Simulation summary

[HISS] TiO₂-II (No. 60), +2.4% uniaxial strain along [010], other dimensions held: calculated energy gap = 4.88 eV; vs measured: TiO2 (Pbcn): optical gap 3.18 eV (nanostructure, roughly, taken as an indirect gap, at an unstated temperature, by EELS and diffuse reflectance, on a nanocrystalline powder)
[HSE12] ScLaSi2 (Amm2) (remark: without LO-TO splitting): maximum zone-center phonon frequency (no LO-TO splitting) = 358 cm^-1
[r²SCAN] 2H delafossite AlAuO₂: formation energy = -2.13 eV atom⁻¹
[vdW-DF-C09] tetragonal CHN (No. 107), at 3 GPa (remark: without LO-TO splitting): maximum zone-center phonon frequency (no LO-TO splitting) = 2775 cm^-1